- AuAlO2 (R-3m): SevenNet-l3i5 (machine-learned potential) volume per atom 11.2 Å^3/atom
- HgIn (R-3m), -0.75% biaxial strain in the (0001) plane: PBE volume per atom 27.1 Å^3/atom; vs experiment: unstrained HgIn (R-3m): volume 24.12 Å³/atom (diffraction)
- Hf2CoNi3Si4 (C222), -2.25% biaxial strain in the (100) plane: PBE volume per atom 13.3 Å^3/atom
- Ag5CuSn2 (Pmm2), (100) plane strained biaxially by -1%: PBE volume per atom 18.8 Å^3/atom